Computed values

[HSE06] tetragonal Sr₃La₂Al₂O₁₁ (space group #139): calculated band gap = 4.27 eV
[r2SCAN] Cs2WO4 (space group C2/m), (100) surface: surface energy = 0.17 J/m2
[r2SCAN] Cu2WO4 (space group I41/amd): density = 5.93 g/cm³, energy above competing phases = 103 meV/atom, cohesive energy = 5.31 eV/atom
[r2SCAN] trigonal Ru₃Ti₂Sc (11-20) surface (space group #164): surface energy = 2.58 J/m2
[r2SCAN+rVV10] triclinic SnIn₃O₆ (space group #2): net magnetic moment = 0.00 μB/atom
[r2SCAN+rVV10] TiSCl (space group Pmmn): shear modulus = 27 GPa, Young's modulus = 64 GPa
[DD-r2SCANH with spin-orbit coupling] orthorhombic ZnBa₂P₂ (space group #72): excess of the least direct gap over the band gap by DD-r2SCANH = 0.12 eV
[r2SCAN] orthorhombic IrAlMgS₄ (001) surface (space group #74) (remark: may be polar): surface energy = 0.89 J/m2
[HSE06] Cs2La2(SeO3)(TeO3)I4 (space group Pm): volume = 33.3 Å³/atom
[r2SCAN+rVV10] Cu3ZrTeI5 (space group P31): formation energy = -0.54 eV/atom
[r2SCAN] rhombohedral aluminum oxyhydroxide (space group #160): bulk modulus = 128 GPa; vs measured: AlO(OH) (Pmn21): bulk modulus = 152 GPa (powder, static compression)
[r2SCAN] V7Fe17Ga4Al4 (space group I4mm): volume = 12.2 Å³/atom
[r2SCAN] monoclinic Al₄Ir (space group #12): shear modulus = 68 GPa, Young's modulus = 173 GPa
[r2SCAN+rVV10] rhombohedral PbPTe₃ (10-17) surface (space group #148): surface energy = 0.22 J/m2
[r2SCAN] rhombohedral Zn₁₇La₂ (space group #166): net magnetic moment = 0.00 μB/atom
[r2SCAN+rVV10] K2Se3 (space group Immm): shear modulus = 18 GPa, Young's modulus = 45 GPa